SevenNet-0 (machine-learned potential) predicts that rhombohedral Fe$_2$Co$_5$ intermetallic in R$\bar{3}$m has a cell volume per atom of 10.3 A^3/atom.

TM gives orthorhombic Ga$_4$PAsSb$_2$ in Amm2 (P = 1 GPa) (remark: doubtful: the cell isn't fully relaxed) an optical absorption threshold at 10 per micron of 1.757 eV, a reflectance at 589 nm of 40.73 %, an index of refraction at 589 nm of 4.328, an extinction coefficient κ (λ = 589 nm) of 0.905, an index of refraction at 193 nm of 0.961 and an extinction coefficient κ (λ = 193 nm) of 2.559.

PET-OMat-S (machine-learned potential) gives tetragonal MoO$_2$ (biaxial ε$_∥$ = +1.5%, (110) plane) a cell volume per atom of 12.3 A^3/atom. In the lab, unstrained MoO2 (P42/mnm) shows a volume of 11.02 Å³/atom (diffraction).

r2SCAN predicts that Ca3Hg2As4 in C2/m has a ΔH$_f$ of -0.84 eV/atom.

PBEsol gives trigonal SrAg$_2$S$_2$ (strontium silver sulfide) in P$\bar{3}$m1 a lowest zone-center optical phonon frequency (negative if imaginary) of 63.83 cm^-1.

r2SCAN gives WNi5Al4 in P4/mmm (-1.5% biaxial strain in the (001) plane) a cell parameter a of 2.755 Å, a c lattice constant of 15.61 Å, a ρ of 8.203 g/cc, a ⟨d$_{NN}$⟩ of 2.479 Å, a minimum first-shell distance around W of 2.634 Å and a distance from tungsten to the furthest atom in its first coordination sphere of 2.755 Å.

HSE06 predicts that wurtzite MnTe in P63mc (+2% biaxial strain in the (10-10) plane) (remark: not the ground state) has a magnetic moment of 2.50 μB per atom.

N12 gives triclinic C$_4$H$_6$N$_4$O$_3$S$_2$ in P$\bar{1}$ a CBM effective mass of 3.27 m_0.